First-principles data

compound & space group & case & method & remark & result & lab value \\
\hline
orthorhombic SbNbS$_{4}$ & #65 & - & PET-OMAD-S (machine-learned potential) & - & average volume per atom 22.6 Å3/atom & - \\
LiAg2Al & P4/mmm & P4/mmm order with 33% unlike pairs & TPSS & doubtful & density of states within about 0.4 eV of the Fermi energy 0.285 states/eV per atom & - \\
cubic lead metasilicate & #221 & - & vdW-DF2 & - & Hill-averaged shear modulus G$_{H}$ 102.4 GPa; E$_{VRH}$ 258.0 GPa; elastic tensor component C$_{11}$ 231.4 GPa; elastic tensor component C$_{12}$ 152.0 GPa; elastic tensor component C$_{44}$ 189.2 GPa & PbSiO3 (amorphous): Young's modulus = 44.08 GPa \\
orthorhombic Ca$_{2}$CrSbO$_{5}$ & #46 & - & PBE+U & - & magnetic moment per atom 0.00 Bohr magnetons per atom & - \\
wurtzite copper(I) chloride & #186 & - & DFT-PBE & - & average volume per atom 19.9 Å3/atom & volume = 21.25 Å³/atom (diffraction) \\
orthorhombic Sr$_{3}$Ni$_{2}$O$_{5}$ & #71 & +2.4% biaxial strain in (100), no Poisson relaxation & PET-OMat-S (machine-learned potential) & - & strain energy E$_{s}$ 11.55 meV atom⁻¹; mean in-plane stress σ$_{∥}$ (positive = tensile) 5.151 GPa & - \\
brownmillerite Sr$_{2}$In$_{2}$O$_{5}$ & #46 & uniaxial strain ∥ [100]: +1.6% & HSE06@PBE & - & calculated energy gap 2.23 eV & - \\
tetragonal CdZn$_{4}$Se$_{5}$ & #119 & sheared by +0.75% between the [110] and [001] axes & DFT-PBE & - & mean NN distance 2.506 angstrom; minimum first-shell distance around Cd 2.658 angstrom; maximum first-shell Cd–neighbour separation r$_{max}$ 2.661 angstrom & - \\
monoclinic SnSi$_{3}$O$_{8}$ & #12 & - & DFT-PBEsol & - & calculated energy gap 3.32 eV & - \\
cubic niobium & #229 & - & DFT-PBE & - & lattice constant a 3.307 angstrom; crystallographic density D$_{x}$ 8.535 g/cc; mean NN distance 2.864 angstrom & a = 3.3 Å (bcc, 293 K), density = 8.57 g/cm³ (at STP) \\
rhombohedral gallium(III) sulfide & #167 & - & revPBE+D3(BJ) & - & average volume per atom 17.8 Å3/atom & Ga2S3 (Cc): volume = 21.34 Å³/atom (294 K, diffraction) \\
tetragonal CaScGaC$_{2}$ & #115 & - & DFT-PBEsol & - & average volume per atom 16.4 Å3/atom & - \\
GaAl2InO6 & Cm & -1% biaxial strain in the (001) plane & DFT-PBE & - & calculated lowest direct band-gap energy E$_{dir}$ 2.266 eV & - \\
tetragonal Ga$_{3}$AlAs$_{4}$ & #115 & - & PET-OMAD-S (machine-learned potential) & - & average volume per atom 22.8 Å3/atom & - \\
ScAlO3 & P4/mbm & - & rigid-ion Morse (force field) & - & average volume per atom 9.9 Å3/atom & ScAlO3 (Pnma): volume = 9.30 Å³/atom (293 K, diffraction) \\
orthorhombic Zr$_{3}$Ta$_{3}$Ga$_{4}$ & #38 & biaxially strained by -1.6% in the (001) plane & DFT-PBE & - & average volume per atom 17.9 Å3/atom & - \\
rhombohedral In$_{3}$Ga$_{2}$P$_{5}$ & #160 & -4.5% biaxial strain in (0001), no Poisson relaxation & DFT (LDA) & - & hole eff. mass (directional harmonic avg.) 0.196 mₑ; strain energy E$_{s}$ 58.09 meV atom⁻¹; mean in-plane stress σ$_{∥}$ (positive = tensile) -9.983 GPa & - \\
tetragonal Hf$_{3}$ZrO$_{8}$ & #121 & biaxially strained by -1.2% in the (100) plane & PET-OMAD-S (machine-learned potential) & - & strain energy E$_{s}$ 4.121 meV atom⁻¹; mean in-plane stress σ$_{∥}$ (positive = tensile) -5.180 GPa & - \\
trigonal CdMg$_{3}$S$_{4}$ & #156 & - & PET-MAD-S 1.6 (machine-learned potential) & without LO-TO splitting & highest optical phonon frequency at Γ 394 1/cm & - \\
tetragonal La$_{4}$MnFe$_{3}$Si$_{4}$ & #115 & biaxially strained by +3% in the (110) plane & DFT-PBEsol & - & calculated energy gap 0.00 eV & - \\
KScZr2O6 & Amm2 & - & MACE-MPA-0+D3(BJ) (machine-learned potential) & - & E$_{f}$ -3.20 eV/atom & - \\
rhombohedral BTO & - & - & DFT-PBE & - & average volume per atom 13.5 Å3/atom & volume = 12.84 Å³/atom (diffraction) \\
Hf3Si3N8 & P-6 & - & HSE03 & - & calculated energy gap 3.13 eV & - \\
triclinic Zn$_{4}$SnGeSi$_{2}$N$_{8}$ & #1 & uniaxial strain ∥ [100]: -3% & DFT-PBE & - & lattice constant a 5.075 angstrom; lattice parameter b 5.513 angstrom; c-axis length 6.552 angstrom; crystallographic density D$_{x}$ 5.626 g/cc; mean NN distance 1.858 angstrom; minimum first-shell distance around Sn 2.026 angstrom & - \\
B2 CoFe & #221 & - & DFT-PBE & without LO-TO splitting & highest optical phonon frequency at Γ 246 1/cm & - \\
orthorhombic Ag$_{2}$CuSb & #25 & - & DFT-PBE & - & calculated energy gap 0.00 eV & - \\
hexagonal manganese telluride & #194 & - & HSEsol & - & largest atomic spin magnetic moment 3.817 Bohr magnetons & MnTe (NiAs type, P63/mmc): ordered moment = 5 μB (for Mn) \\
α-sodium aluminate & - & +2.4% biaxial strain in (0001), no Poisson relaxation & DFT-PBE & without LO-TO splitting & highest optical phonon frequency at Γ 620 1/cm & - \\
wurtzite magnesium telluride & - & under 6 GPa & DFT-PBE & - & lowest zone-centre optic mode frequency (negative when imaginary) 21.60 1/cm; mean electronic dielectric constant ε$_{∞}$ 5.582 & - \\
In4P3Sb & P3m1 & - & DFT-PBE & - & incompressibility 51 GPa & - \\
VReS4 & P-3m1 & biaxially strained by +0.5% in the (0001) plane & DFT (LDA) & - & magnetic moment per atom 0.00 Bohr magnetons per atom & - \\
FePt3 & P4/mmm & +1.6% uniaxial strain along [001] & MEAM (force field) & - & strain energy E$_{s}$ 1.577 meV atom⁻¹; uniaxial stress (+ tensile, − compressive) 2.282 GPa & - \\